Within DFT (PBEsol), YbFe2Ge2 in I4/mmm (spins alternating (110) planes) is found to have a volume of 15.5 Å³/atom.

Within r2SCAN meta-GGA, Heusler Co2MnGa in Fm-3m (+2.4% biaxial strain in the (001) plane) is found to have a net moment of 1.08 μB/atom. In the lab, unstrained Co2MnGa (L21 full Heusler (Cu2MnAl type), Fm-3m) shows a saturation moment per atom of 1.012 μB (magnetometry).